Computed values

ordered In0.75Ga0.25P0.75Sb0.25 [No. 8], -3% uniaxial deformation along [010]; PET-OMAD-S (machine-learned potential); strain energy per atom 4.795 meV atom⁻¹; uniaxial stress σ (positive in tension) -1.983 GPa
BaSr2Cu4 [No. 71]; PBEsol; lowest ω_opt(Γ) (< 0 if imaginary) 59.83 cm^-1
CuS2C2O6Cl6 [No. 2]; LDA; density of states within about 0.4 eV of the Fermi energy 0.261 states/eV per atom
Ba2Hf2ZrO8 [C2/m]; r2SCAN (remark: doubtful); orientationally averaged effective hole mass (harmonic average) 3.120 mₑ
TlCuBrI [P3m1]; r2SCAN; mass per unit volume 5.535 g cm⁻³; mean nearest-neighbor separation 2.679 Å; unit-cell parameter a 4.329 Å; unit-cell parameter c 8.777 Å; ⟨dNN⟩ (Tl site, 4-fold coordination) 3.243 Å
CsAlAsH [No. 156]; PBEsol; cell volume per atom 24.1 Å^3/atom
RuZrN2 [C2/m]; PBEsol; cell volume per atom 10.4 Å^3/atom
MoSn4S10 [No. 164]; rev-vdW-DF2; cell volume per atom 21.9 Å^3/atom
Al3P2As [No. 156]; PET-MAD-S 1.6 (machine-learned potential) (remark: without LO-TO splitting); highest optical phonon frequency at Γ 439 cm^-1
Ba2SrY3Ag3Ga3 [Imm2]; HSE06; density of states within about 0.4 eV of the Fermi energy 0.580 states/eV per atom
potassium hexafluororhenate(IV) [No. 164]; LDA; net magnetic moment μ 0.33 Bohr magnetons per atom
Hf3Au [No. 123]; HSE06; computed electronic band gap 0.00 eV
C8H6N2S6 [No. 14], at p = 0.5 GPa; r2SCAN; conduction-band effective mass 0.81 mₑ
ordered Ga0.2Al0.8N [No. 87], -1.5% uniaxial deformation along [100]; LDA; computed Eg^dir 3.732 eV
ordered Hf0.5Zr0.5Ag4 [No. 12], +1.2% uniaxial deformation along [100]; r2SCAN; density of states within about 0.2 eV of the Fermi energy 0.417 states/eV per atom; strain energy per atom 0.587 meV atom⁻¹; uniaxial stress σ (positive in tension) 1.026 GPa
Rb3SbSeTe3 [No. 160]; PBEsol (remark: without LO-TO splitting); highest optical phonon frequency at Γ 232 cm^-1
Al2Si2O7 [P21/m]; r2SCAN; ⟨dNN⟩ (Al site, 7-fold coordination) 2.141 Å
Bi2TeO6 [No. 64]; SG4; absorption edge at α = 10 μm⁻¹ 2.636 eV; reflectance (589 nm) 22.41 %; optical constant n at 589 nm 2.797; optical constant k at λ = 589 nm 0.053; optical constant n at 193 nm 2.556; optical constant k at λ = 193 nm 1.387
rock salt yttrium nitride; HSE06; computed Eg^dir 1.564 eV; vs expt.: smallest direct gap = 1.45 eV (powder, optical absorption edge)
ordered In0.5Ga2.5BAs4 [No. 160]; PET-OMat-S (machine-learned potential); elastic modulus C44 35.54 GPa; νH 0.257; hardness (Vickers, empirical estimate) 5.767 GPa; longitudinal sound velocity vl (polycrystalline) 4.769 km s⁻¹; polycrystalline shear wave velocity 2.729 km s⁻¹; Debye temperature from elastic constants 322.4 K
ScGe2BiSe5 [R3m]; rev-vdW-DF2; formation energy per atom -0.66 eV atom⁻¹
UGe3 [No. 221]; PBEsol; density of states within about 0.4 eV of the Fermi energy 1.112 states/eV per atom; highest zone-center phonon frequency of the computed cell 209.2 cm^-1
cubic GeTe [Fm-3m]; SCAN+rVV10; cell volume per atom 25.8 Å^3/atom; vs expt.: volume = 26.81 Å³/atom (diffraction)
ScGe2BiTe5 [No. 156], -3% biaxial strain parallel to (0001); r²SCAN+rVV10; cell volume per atom 28.6 Å^3/atom
Li2AgF3 [No. 164], at p = 3 GPa; PBEsol; cell volume per atom 9.5 Å^3/atom
Sc2Mg3Ge [No. 6]; MGGAC; density of states within about 0.2 eV of the Fermi energy 0.736 states/eV per atom
MgCd3SeTe3 [P3m1]; HSE06; unit-cell parameter a 4.549 Å; unit-cell parameter c 14.86 Å; mass per unit volume 5.134 g cm⁻³; mean nearest-neighbor separation 2.758 Å; minimum first-shell distance around Mg 2.782 Å; distance from magnesium to the furthest atom in its first coordination sphere 2.801 Å
LaLiCdAs2 [P3m1], -0.75% biaxial strain in the (0001) plane; PET-OMAD-S (machine-learned potential); strain energy per atom 0.957 meV atom⁻¹; ⟨σ∥⟩ (tension positive) -0.883 GPa
C38H22 [No. 14]; LDA (remark: doubtful: the result may have an error that comes from the set-up or the analysis); conduction-band effective mass 3.20 mₑ
C11b Cr2Al [No. 139]; MS-B86bl; computed electronic band gap 0.00 eV
ordered SrCuCrTe0.5S2.5 [No. 6], keeping the Ba2Cu2Cr2TeS5 lattice; PET-OMat-S (machine-learned potential); Hill shear modulus 21.31 GPa; Young's modulus E in the Hill approximation 53.95 GPa; νH 0.266; longitudinal sound velocity vl (polycrystalline) 3.936 km s⁻¹; polycrystalline shear wave velocity 2.223 km s⁻¹; Debye temperature from elastic constants 261.6 K
Ba3BiAs4 [No. 71], +1.5% uniaxial deformation along [001]; r2SCAN; distance from arsenic to the furthest atom in its first coordination sphere 2.446 Å; avg. transverse strain εT -0.443 %